Simulation summary

crystal & symmetry & system & method & computed band gap [eV] & measured \\
\hline
monoclinic GeSi$_{2}$ & C2/c & (001) slab, 16.2 Å layer with hydrogen surface passivation & r²SCAN & 0.83 & - \\
rhombohedral In$_{2}$NP & R3m & (11-20) slab, slab thickness = 3.8 Å & GGA-PBEsol & 1.48 & - \\
Cd2AsCl & R3m & - & PBE+D3(BJ) & 0.00 & - \\
rhombohedral Li$_{2}$NbBiO$_{6}$ & R-3 & (11-20) slab, slab thickness = 10.5 Å & PBE0@PBE & 2.84 & - \\
cubic K$_{3}$Sb & Fm-3m & (110) slab, slab thickness = 8.7 Å & optB88-vdW & 0.25 & K3Sb (cubic, Fm-3m): band gap = 1.4 eV (p-type) \\
CdAl2 & Immm & (100) surface, 13.0 Å film & DFT-LDA & 0.00 & - \\
zinc-blende CdS & F-43m & (110) slab, slab thickness = 10.5 Å & SCAN & 1.86 & bulk CdS (cubic, F-43m): band gap = 2.5 eV (direct) \\
rhombohedral GaAlO$_{3}$ & R-3 & - & HSE06@PBE & 5.47 & GaAlO3 (alloy, R-3c): band gap = 6.45 eV (film, XPS energy-loss onset) \\
cubic SnO$_{2}$ & Pa-3 & (001) slab, slab thickness = 10.2 Å & HSE06@PBE & 2.03 & bulk SnO2 (P42/mnm): band gap = 3.6 eV (bulk) \\
Zn$_{3}$Si$_{2}$GeCl$_{18}$ & - & two-dimensional (2D) nanosheet & GGA-PBE & 2.42 & - \\
HgZnS2 & R3m & (11-20) surface, 5.9 Å film & HSE06@PBE & 2.54 & - \\
rhombohedral Pb$_{4}$SnSe$_{5}$ & R-3m & - & AM05 & 0.00 & - \\
CoFe & - & (010)-oriented film, ~12 Å thick ({110} of the parent cubic lattice), outermost Fe replaced by W & GGA-PBE & 0.00 & - \\
monoclinic K$_{2}$WO$_{4}$ & C2/m & - & HSE06@PBE & 6.18 & - \\
wurtzite ZnSe & - & - & HSE06@PBE & 2.43 & band gap = 2.8 eV (wurtzite, 0 K, direct) \\
rhombohedral IrPd & R-3m & (11-20) slab, slab thickness = 8.2 Å & GGA-PBEsol & 0.00 & - \\
berndtite (SnS$_{2}$) & P-3m1 & two-dimensional (2D) nanosheet, 2-layer stack & r2SCAN+D3(BJ) & 1.85 & SnS2 (P-3m1): band gap = 2.27 eV (monolayer) \\
3R-Nb$_{2}$CS$_{2}$ & - & two-dimensional (2D) nanosheet, 3-layer stack & GGA-PBEsol & 0.00 & bulk Nb2CS2 (MXene): band gap = 0 eV (a metal, no gap) \\
rhombohedral MgGeO$_{3}$ & R32 & - & HSE06@PBE & 4.43 & MgGeO3 (Pbca): optical gap = 5.68 eV (polycrystal, 295 K, diffuse reflectance) \\
rutile (TiO$_{2}$) & - & (001) slab, slab thickness = 7.4 Å & HSEsol & 3.01 & bulk TiO2 (rutile, P42/mnm): band gap = 3.0 eV (bulk) \\
In$_{4}$AlGaSe$_{6}$ & - & two-dimensional (2D) nanosheet & HSE06@PBE & 2.54 & - \\
orthorhombic NiRhCuAl & Pmm2 & (110) slab, slab thickness = 6.4 Å & r²SCAN & 0.00 & - \\
tetragonal PdCuIn$_{4}$ & I422 & - & GGA-PBEsol & 0.00 & - \\
trigonal ordered In$_{0.5}$Al$_{0.5}$Sb & P3m1 & - & HSE06@PBE & 1.09 & - \\